DFT results

Calculations on a (001) film of TaC (about 11 Å thick) with GGA-PBEsol yield a work function Φ of 3.70 eV. Calculations on the (010) surface of C₂NiY (space group Amm2, orthorhombic) (film thickness 9.0 Å) with GGA-PBEsol yield a work function Φ of 4.35 eV. Measurements on CoSi (P213) find a work function of 4.87 eV (polycrystal). Calculations on the (001) surface of B20 CoSi (film thickness 4.4 Å) with GGA-PBE yield a work function Φ of 4.51 eV. Calculations on a (111)-oriented film of FeNi₃ (≈8-Å-thick layer) with GGA-PBE yield a work function Φ of 5.01 eV. With GGA-PBE, we obtain for the (100) surface of Ge₂LaNi₂ (space group I4/mmm, tetragonal) (film thickness 8.3 Å) a work function Φ of 3.86 eV. With r²SCAN, we obtain for the (112̄0) surface of Ge₃Pb (space group P3m1, trigonal) (film thickness 6.3 Å) a work function Φ of 4.92 eV. With GGA-PBE, we obtain for a (112̄0)-oriented film of AlGaSr (≈11-Å-thick layer) a work function Φ of 3.60 eV. With GGA-PBE, we obtain for the (010) surface of NiPtSi₂ (space group Pmn2₁, orthorhombic) (film thickness 10.8 Å) a work function Φ of 4.86 eV. With GGA-PBEsol, we obtain for the (112̄0) surface of BaTl₂ (space group P6₃/mmc, hexagonal) (film thickness 5.2 Å) a work function Φ of 3.31 eV. With revPBE, we obtain for the (110) surface of CoCrFeSi (space group F4̄3m, cubic) (film thickness 4.0 Å) a work function Φ of 4.36 eV. With LDA, we obtain for the (101) surface of BCo₂ (space group I4/mcm, tetragonal) (film thickness 4.8 Å) a work function Φ of 4.89 eV. With GGA-PBE, we obtain for the (111) surface of Cd₃Pd (space group Pm3̄m, cubic) (film thickness 7.2 Å) (remark: doubtful: the k-mesh, or the interpolation on it, may be too coarse) a work function Φ of 4.31 eV. Calculations on the (112̄0) surface of CNNb₂ (space group P3m1, trigonal) (film thickness 9.8 Å) with GGA-PBE yield a work function Φ of 3.87 eV. With GGA-PBEsol, we obtain for a (001) film of CuZr2 (about 11 Å thick, with Ti for the outermost Zr) a work function Φ of 3.85 eV. In experiments on LaMnSi (P4/nmm), the work function is 3.2 eV. With GGA-PBE, we obtain for the (100) surface of LaMnSi (space group P4/nmm, tetragonal) (film thickness 8.0 Å) a work function Φ of 2.92 eV. Calculations on the (111) surface of AsLi₃ (space group Pm3̄m, cubic) (film thickness 6.8 Å) with RPBE yield a work function Φ of 3.70 eV. In the lab, B4Y (phase not stated) shows a work function of 3.45 eV (1890 K, effective work function, approximate, thermionic emission). Calculations on the (100) surface of B₄Y (space group P4/mbm, tetragonal) (film thickness 10.6 Å) with GGA-PBE yield a work function Φ of 3.73 eV. With r²SCAN, we obtain for a (0001)-oriented film of HfSn₂ (ca. 13 Å thick, outermost tin exchanged for antimony) a work function Φ of 4.18 eV. With GGA-PBE, we obtain for the (112̄0) surface of AlIr (space group R3̄m, rhombohedral) (film thickness 4.2 Å) a work function Φ of 4.38 eV. Experiment gives NiSi2 (Fm-3m) a work function of 5.03 eV. With GGA-PBE, we obtain for the (111) surface of CaF2-type NiSi₂ (film thickness 12.6 Å) a work function Φ of 4.55 eV. With LDA, we obtain for a 2D form of 3R-MoSSe (space group R3m, rhombohedral) (thickness of 4 layers) (remark: doubtful) a work function Φ of 5.76 eV. With WC, we obtain for the (110) surface of full-Heusler GeLiPd₂ (film thickness 4.2 Å) a work function Φ of 4.05 eV. With PBE+rVV10L, we obtain for the (100) surface of As₂Pd₂Sr (space group I4/mmm, tetragonal) (film thickness 8.9 Å) a work function Φ of 4.03 eV. As measured, Si2Ti (Fddd) has a work function of 4.53 eV (photoemission in ultrahigh vacuum). Calculations on the (010) surface of C54 Si₂Ti (space group Fddd, orthorhombic) (film thickness 12.3 Å) with GGA-PBE yield a work function Φ of 4.58 eV. With RPBE+D3+SOC, we obtain for a (0001)-oriented film of Ag (ca. 10 Å thick, outermost silver exchanged for aluminum) a work function Φ of 4.03 eV. With PBE+D3(BJ), we obtain for the (110) surface of CdSnS2 (space group P4/mmm) (5.6 Å film) a work function Φ of 4.22 eV. With GGA-PBEsol, we obtain for a (111)-oriented film of Cl₆Rb₂Sb (ca. 12 Å thick, outermost rubidium exchanged for sodium) a work function Φ of 5.88 eV. Calculations on the Se_P[0] defect in a sheet of GeMnP₂Se₆ (simulation box of 30 atoms) with GGA-PBEsol yield a work function Φ of 4.79 eV. Calculations on a 2D form of ordered FeS₀.₅Se₀.₅ (space group P2₁/m, monoclinic) (thickness of 3 layers) with rVV10 (remark: doubtful) yield a work function Φ of 4.69 eV. Calculations on a (001)-oriented film of ordered Hf₀.₅Zr₀.₅Si (around 12 Å in thickness, indices relative to the ordered structure's axes, outermost Zr exchanged for Nb) with GGA-PBE yield a work function Φ of 3.52 eV. With PBE+D3(BJ), we obtain for the (101̄0) surface of BiIn (space group P6₃/mmc, hexagonal) (film thickness 7.2 Å) a work function Φ of 4.11 eV. Calculations on the (100) surface of MnP-type PRu (film thickness 5.5 Å) with GGA-PBEsol yield a work function Φ of 5.06 eV.